DFT-PBEsol gives IrRhNi₂ [I4̄m2, No. 119] a volume of 12 Å³ per atom.
DFT-PBEsol predicts that BeZnS₂ [Pmn2₁, No. 31] has a volume of 17 Å³ per atom.
DFT-PBEsol gives PtPdTe₂Se₂ [Pc, No. 7] a volume of 21 Å³ per atom.
DFT-r2SCAN predicts that CuPtSb [F4̄3m, No. 216] has a volume of 19 Å³ per atom.
DFT-PBEsol predicts that LaRhGa [P4/nmm, No. 129] has a volume of 22 Å³ per atom.
DFT-r2SCAN gives ordered KInAs₀.₅P₀.₅ [P1̄, No. 2] a volume of 30 Å³ per atom.
PET-OMat-S (machine-learned potential) predicts that LaY₃Zn₃Ga [R3m, No. 160] has a volume of 24 Å³ per atom.
DFT-r2SCAN predicts that ordered Ta₀.₇₅Nb₀.₂₅Ru₃ [Im3̄m, No. 229] has a volume of 15 Å³ per atom.
DFT-r2SCAN predicts that Ti6Al2O [P-3m1] has a volume of 15 Å³ per atom.
vdW-DF3-opt2 predicts that Sc₃ZnC [Cmcm, No. 63] has a volume of 18 Å³ per atom.
PET-OMAD-S (machine-learned potential) gives PdAu₂Sn₄ [P1̄, No. 2] a volume of 23 Å³ per atom.
MACE-MPA-0+D3(BJ) (machine-learned potential) predicts that SnGeO₃ [Cmcm, No. 63] has a volume of 13 Å³ per atom.
r2SCANh predicts that RbCrSe₂ [R3m, No. 160] has a volume of 25 Å³ per atom.
MS1 gives La₄PdPS₂ [P2/m, No. 10] a volume of 27 Å³ per atom.
HISS gives BaGa₄O₇ [P6₃/m, No. 176] a volume of 13 Å³ per atom.
MACE-MPA-0 (machine-learned potential) predicts that CuNi₃O₄ [Fmmm, No. 69] has a volume of 11 Å³ per atom.
OFR2 predicts that ordered CdTe₀.₇₅Se₀.₂₅ [Cm, No. 8] has a volume of 33 Å³ per atom.
DFT-PBEsol gives NiIn3 [P42/mnm] a volume of 21 Å³ per atom.
PET-OMat-S (machine-learned potential) predicts that Ag₄CuNiAl₂Te₈ [C2, No. 5] has a volume of 30 Å³ per atom.
DFT-r2SCAN predicts that Nb₄ZnSi [P4/mcc, No. 124] has a volume of 16 Å³ per atom.
DFT-PBEsol gives ordered Rb₀.₅K₀.₅Cl [Fm3̄m, No. 225] a volume of 28 Å³ per atom.
OFR2 gives ordered NbCoSi₀.₂₅Ge₀.₇₅ [P4̄3m, No. 215] a volume of 15 Å³ per atom.
DFT-r2SCAN predicts that Ti3RhZn2 [P4mm] has a volume of 15 Å³ per atom.
PET-OMat-S (machine-learned potential) predicts that MgBe3C4N8 [I222] has a volume of 11 Å³ per atom.
DFT-PBEsol gives marcasite-type RuP2 [Pnnm] a volume of 14 Å³ per atom. Experiment gives it a volume of 14.42 Å³/atom (diffraction).
DFT-r2SCAN gives PoSe₃ [Im3̄m, No. 229] a volume of 26 Å³ per atom.
HSE06+D3(BJ) gives ordered InSe₀.₂₅S₁.₇₅ [Cm, No. 8] a volume of 22 Å³ per atom.
MACE-MPA-0 (machine-learned potential) gives Sc₅IrNi₄ [P4/mmm, No. 123] a volume of 16 Å³ per atom.
MACE-MPA-0 (machine-learned potential) predicts that InGa₂Bi₃ [P2/m, No. 10] (remark: doubtful) has a volume of 28 Å³ per atom.
DFT-PBEsol gives YPdGa [Pnma, No. 62] a volume of 19 Å³ per atom.
r2SCAN+D3(BJ) predicts that WMo₂S₃Te₃ [Cm, No. 8] has a volume of 21 Å³ per atom.
DFT-HSE06 predicts that K₃Ag₃As₂ [R3̄m, No. 166] has a volume of 29 Å³ per atom. Measurements on K3Ag3As2 (R-3m) find a volume of 27.64 Å³/atom (diffraction).